DFT results

Within r²SCAN+rVV10, Sr4Bi2O (No. 107) (remark: without LO-TO splitting) is found to have an ω_max(Γ) of 287 cm⁻¹. Within r²SCAN+rVV10, BiInS2 (No. 166) (remark: has imaginary modes; without LO-TO splitting) is found to have an ω_max(Γ) of 339 cm⁻¹. Within r2SCAN meta-GGA, V5Se4 (C2/m) (remark: without LO-TO splitting) is found to have an ω_max(Γ) of 311 cm⁻¹. Within r²SCAN+rVV10, SrSb (No. 189) (remark: without LO-TO splitting) is found to have an ω_max(Γ) of 166 cm⁻¹. PdF5 (No. 15) was studied in r²SCAN+rVV10 (remark: without LO-TO splitting), where its ω_max(Γ) equals 669 cm⁻¹. Ba3Ge4P6 (P21/m) was studied in r²SCAN+rVV10 (remark: has imaginary modes; without LO-TO splitting), where its ω_max(Γ) equals 376 cm⁻¹. Within r2SCAN meta-GGA, SrRu2P2 (No. 139) (remark: without LO-TO splitting) is found to have an ω_max(Γ) of 387 cm⁻¹. Within r²SCAN+rVV10, BaSeS (Cmcm) (remark: without LO-TO splitting) is found to have an ω_max(Γ) of 383 cm⁻¹. Ba4CoRe2O12 (No. 166) was studied in r²SCAN+U (remark: without LO-TO splitting), where its ω_max(Γ) equals 837 cm⁻¹. When Cu2CdSnTe4 (I-42m) is measured, the highest zone-centre phonon is 196 cm⁻¹ (powder, Raman). Within r²SCAN+rVV10, Cu2CdSnTe4 (No. 121) (remark: without LO-TO splitting) is found to have an ω_max(Γ) of 191 cm⁻¹. Within r2SCAN meta-GGA, SrSF (No. 64) (remark: without LO-TO splitting) is found to have an ω_max(Γ) of 494 cm⁻¹. In experiments on SrMnO3 (Pm-3m), the highest zone-centre phonon is 508 cm⁻¹ (polycrystal, 95.8% dense, 80 K, Raman). Within r²SCAN+U, low-temperature 4H-strontium manganite (remark: has imaginary modes; without LO-TO splitting) is found to have an ω_max(Γ) of 816 cm⁻¹. Within r²SCAN+U, MnGa2TeO8 (No. 65) (remark: without LO-TO splitting) is found to have an ω_max(Γ) of 797 cm⁻¹. Within r²SCAN+U, KCrO2 (R-3m) (remark: without LO-TO splitting) is found to have an ω_max(Γ) of 558 cm⁻¹. Within r2SCAN meta-GGA, NaNb3Cl8 (No. 166) (remark: has imaginary modes; without LO-TO splitting) is found to have an ω_max(Γ) of 373 cm⁻¹. Sn2(SO4)3 (No. 2) was studied in r2SCAN meta-GGA (remark: without LO-TO splitting), where its ω_max(Γ) equals 1342 cm⁻¹. La4MgMn3O12 (No. 2) was studied in r²SCAN+U (remark: has imaginary modes; without LO-TO splitting), where its ω_max(Γ) equals 663 cm⁻¹. CsTi2(PO3F)2(PO4)F2 (No. 13) was studied in r2SCAN meta-GGA (remark: has imaginary modes; without LO-TO splitting), where its ω_max(Γ) equals 1252 cm⁻¹. Ag2MgSnSe4 (I-42m) was studied in r²SCAN+rVV10 (remark: without LO-TO splitting), where its ω_max(Γ) equals 287 cm⁻¹. Measurements on PbBiFeTiO6 (alloy, P4mm) find a highest zone-centre phonon of 690.1 cm⁻¹ (fit of the A1(3TO) peak). Within r²SCAN+U, PbBiFeTiO6 (No. 44) (remark: has imaginary modes; without LO-TO splitting) is found to have an ω_max(Γ) of 791 cm⁻¹. YSnF7 (P21) was studied in r2SCAN meta-GGA (remark: without LO-TO splitting), where its ω_max(Γ) equals 637 cm⁻¹. SrRh2B2 (No. 70) was studied in r2SCAN meta-GGA (remark: without LO-TO splitting), where its ω_max(Γ) equals 740 cm⁻¹. VS3O9 (No. 9) was studied in r²SCAN+U (remark: without LO-TO splitting), where its ω_max(Γ) equals 1354 cm⁻¹. C12H12F4O8Zn (No. 2) was studied in r²SCAN+rVV10 (remark: without LO-TO splitting), where its ω_max(Γ) equals 3154 cm⁻¹.